First-principles data

r2SCAN+U run on monoclinic K2Co(HPO3)2·2H2O (C2/m, monoclinic) finished: volume per atom = 11.6 Å³/atom [expt.: volume 11.56 Å³/atom (295 K, diffraction)]